| Compound | Space group | Method | Cell volume per atom [Å³ per atom] | expt. |
|---|---|---|---|---|
| Cs3BS3 | P6_3/m | r2SCAN | 51.9 | Cs3BS3 (P21/c): volume = 33.02 Å³/atom (diffraction) |
| Na2CdCl4 | Cmmm | LAK | 24.3 | - |